Simulation summary

r2SCAN+U run on CrZrTaO6 [P42nm, tetragonal] finished: elastic shear modulus = 106 GPa, Young's modulus (Y) = 275 GPa, Poisson's ratio = 0.30, ρ = 6.72 g/cm³, bulk modulus of elasticity = 222 GPa, universal anisotropy factor A_U = 1.5
r2SCAN run on MgNi5As2 [Immm, orthorhombic] finished: elastic shear modulus = 49.8 GPa, Young's modulus (Y) = 134 GPa, Poisson's ratio = 0.35, ρ = 7.37 g/cm³, bulk modulus of elasticity = 145 GPa, universal anisotropy factor A_U = 0.59
r2SCAN+rVV10 run on LaSc5Sb6 [C2/m] finished: elastic shear modulus = 38.2 GPa, Young's modulus (Y) = 96.5 GPa, Poisson's ratio = 0.27, ρ = 5.66 g/cm³, bulk modulus of elasticity = 68.5 GPa, universal anisotropy factor A_U = 1.2
r2SCAN run on La4RhPtAu2 [P2/m, monoclinic] finished: elastic shear modulus = 24.2 GPa, Young's modulus (Y) = 64.7 GPa, Poisson's ratio = 0.34, ρ = 9.20 g/cm³, bulk modulus of elasticity = 65.6 GPa, universal anisotropy factor A_U = 0.92
r2SCAN run on B1 magnesium monoxide finished: elastic shear modulus = 135 GPa, Young's modulus (Y) = 319 GPa, Poisson's ratio = 0.18, ρ = 3.60 g/cm³, bulk modulus of elasticity = 167 GPa, universal anisotropy factor A_U = 0.17 [experiment: shear modulus = 130 GPa (periclase, 298 K), Young's modulus = 310 GPa (at room temperature, on a single crystal), Poisson's ratio = 0.173 (isotropic-solid value), density = 3.584 g/cm³ (rock salt, 298 K, X-ray density), bulk modulus = 159.9 GPa]
r2SCAN run on NiGaSi [P4/nmm, tetragonal] finished: elastic shear modulus = 52.6 GPa, Young's modulus (Y) = 141 GPa, Poisson's ratio = 0.34, ρ = 6.28 g/cm³, bulk modulus of elasticity = 147 GPa, universal anisotropy factor A_U = 0.27
r2SCAN run on LaIrC [P42/mmc, tetragonal] finished: elastic shear modulus = 47.5 GPa, Young's modulus (Y) = 128 GPa, Poisson's ratio = 0.35, ρ = 9.94 g/cm³, bulk modulus of elasticity = 134 GPa, universal anisotropy factor A_U = 6.5
r2SCAN run on BaAl(BO3)F2 (barium aluminum borate difluoride) [P-62c, hexagonal] finished: elastic shear modulus = 43.0 GPa, Young's modulus (Y) = 109 GPa, Poisson's ratio = 0.27, ρ = 4.47 g/cm³, bulk modulus of elasticity = 74.7 GPa, universal anisotropy factor A_U = 0.23
r2SCAN run on rhombohedral Y2Fe17N3 [R-3m] finished: elastic shear modulus = 88.0 GPa, Young's modulus (Y) = 222 GPa, Poisson's ratio = 0.26, ρ = 7.08 g/cm³, bulk modulus of elasticity = 154 GPa, universal anisotropy factor A_U = 0.05
r2SCAN run on Pd5InBi2 [I4/mmm] finished: elastic shear modulus = 17.7 GPa, Young's modulus (Y) = 50.4 GPa, Poisson's ratio = 0.42, ρ = 11.9 g/cm³, bulk modulus of elasticity = 102 GPa, universal anisotropy factor A_U = 6.7
r2SCAN run on SrHfPd2 [P4/mmm, tetragonal] finished: elastic shear modulus = 32.9 GPa, Young's modulus (Y) = 87.1 GPa, Poisson's ratio = 0.32, ρ = 9.17 g/cm³, bulk modulus of elasticity = 82.0 GPa, universal anisotropy factor A_U = 0.34
r2SCAN run on BaNiN [P4/mmm, tetragonal] finished: elastic shear modulus = 41.0 GPa, Young's modulus (Y) = 106 GPa, Poisson's ratio = 0.29, ρ = 5.97 g/cm³, bulk modulus of elasticity = 77.3 GPa, universal anisotropy factor A_U = 4.7
r2SCAN run on Dy3Cu4Si4 [Immm, orthorhombic] finished: elastic shear modulus = 83.7 GPa, Young's modulus (Y) = 203 GPa, Poisson's ratio = 0.21, ρ = 7.77 g/cm³, bulk modulus of elasticity = 116 GPa, universal anisotropy factor A_U = 0.09
r2SCAN run on Zr3N [R-3c] finished: elastic shear modulus = 69.0 GPa, Young's modulus (Y) = 178 GPa, Poisson's ratio = 0.29, ρ = 6.55 g/cm³, bulk modulus of elasticity = 140 GPa, universal anisotropy factor A_U = 0.18
r2SCAN run on YbCuGa3 [C2/m, monoclinic] finished: elastic shear modulus = 39.4 GPa, Young's modulus (Y) = 102 GPa, Poisson's ratio = 0.29, ρ = 8.33 g/cm³, bulk modulus of elasticity = 79.8 GPa, universal anisotropy factor A_U = 0.32
r2SCAN run on stannite CZGeSe finished: elastic shear modulus = 30.1 GPa, Young's modulus (Y) = 78.8 GPa, Poisson's ratio = 0.31, ρ = 5.54 g/cm³, bulk modulus of elasticity = 68.1 GPa, universal anisotropy factor A_U = 0.82 [experiment: density = 5.54 g/cm³ (tetragonal stannite, calculated from X-ray cell)]